First-principles data

At the r²SCAN+U level, LiSr8Cu3(AsO4)7(SO4) in No. 1 shows a heat of formation of -2.20 eV/atom. At the DFT (r2SCAN) level, TlAgSe2 in No. 63 shows a volume per atom of 27.6 Å³/atom. Experiment gives TlAgSe2 (P-31m) a volume of 28.01 Å³/atom (diffraction). At the DFT (r2SCAN) level, TiWMn2Fe2Si2 in I-42d shows a bulk modulus of 272 GPa. At the DFT-PBEsol level, Th2Co2In in P4/mbm shows a rigidity modulus of 38 GPa and a Young modulus of 103 GPa. At the DFT (r2SCAN) level, interstitial H in TbGa3 in Pm-3m (remark: 4f moments left out) shows a binding energy Eb of one inserted H atom of -0.45 eV, a partial atomic volume of a single added H atom of 6.5 Å³ and a change in total magnetic moment of the cell on adding one H atom of 0.00 Bohr magnetons. At the DFT (r2SCAN) level, Heusler Rh2MnGe shows a rigidity modulus of 65 GPa and a Young modulus of 178 GPa. According to DFT (r2SCAN), the (001) facet of NaCuAl2Si in No. 139 has a work function of 2.01 eV. According to DFT (r2SCAN), ScAg12 in Im-3 has a density ρ of 9.46 g cm⁻³, a decomposition energy ΔEd (compound minus competing phases) of 111 meV atom⁻¹, a cohesive energy of 2.92 eV/atom and a density of states at the Fermi energy of 0.45 per eV per atom.